DFT results

At the PBE+D3 level, Heusler SnNbNi2 shows a longitudinal sound speed of 5.07 km s⁻¹, a transverse sound velocity vt of 2.11 km s⁻¹ and a Debye temperature (ΘD) of 280 K. Measurements on it find a Debye temperature of 206 K (Heusler).
At the r²SCAN level, β-brass (CuZn) (Pm-3m) shows a longitudinal sound speed of 4.68 km s⁻¹ and a Debye temperature (ΘD) of 282 K. Experimentally, it has a Debye temperature of 299 K.
At the DFT-LDA level, alpha-NbO2 shows a longitudinal sound speed of 7.53 km s⁻¹, a transverse sound velocity vt of 3.68 km s⁻¹ and a Debye temperature (ΘD) of 545 K. Experiment gives it a longitudinal speed of sound of 7.877 km/s (tetragonal, 298 K, Hill average from single-crystal constants, ultrasonic pulse), a transverse speed of sound of 4.041 km/s (tetragonal, 296 K, Hill average from single-crystal constants, ultrasonic pulse) and a Debye temperature of 596 K (low-temperature phase (distorted rutile), from elastic constants).
At the vdW-DF-cx level, B20 FeGe (P213) shows a longitudinal sound speed of 5.94 km s⁻¹, a transverse sound velocity vt of 3.28 km s⁻¹ and a Debye temperature (ΘD) of 472 K. Experiment gives FeGe (P213) a Debye temperature of 390 K (cubic B20, single crystal, calorimetric, low-temperature specific heat).
At the revPBE+D3 level, chalcopyrite ZnGeAs2 shows a longitudinal sound speed of 4.77 km s⁻¹, a transverse sound velocity vt of 2.71 km s⁻¹ and a Debye temperature (ΘD) of 316 K. When ZnGeAs2 (I-42d) is measured, the transverse speed of sound is 2.73 km/s and the Debye temperature is 263 K (from elastic constants).
At the DFT-LDA level, NaTl-type InLi shows a longitudinal sound speed of 3.50 km s⁻¹, a transverse sound velocity vt of 1.77 km s⁻¹ and a Debye temperature (ΘD) of 208 K.
According to r²SCAN+rVV10, B2 CsBr has a longitudinal sound speed of 2.69 km s⁻¹, a transverse sound velocity vt of 1.56 km s⁻¹ and a Debye temperature (ΘD) of 153 K. As measured, it has a longitudinal speed of sound of 2.464 km/s (CsCl structure, polycrystal, derived from elastic constants and density, VRH average), a transverse speed of sound of 1.413 km/s (CsCl type, single crystal, 286 K, Hill average of single-crystal constants, ultrasonic pulse) and a Debye temperature of 148.8 K.
According to vdW-DF3-opt2, K (Im-3m) has a longitudinal sound speed of 2.46 km s⁻¹, a transverse sound velocity vt of 1.18 km s⁻¹ and a Debye temperature (ΘD) of 89.6 K. As measured, K (Im-3m) has a longitudinal speed of sound of 2600 m/s, a transverse speed of sound of 1230 m/s, or 1.23 km/s (bcc) and a Debye temperature of 90 K (calorimetric).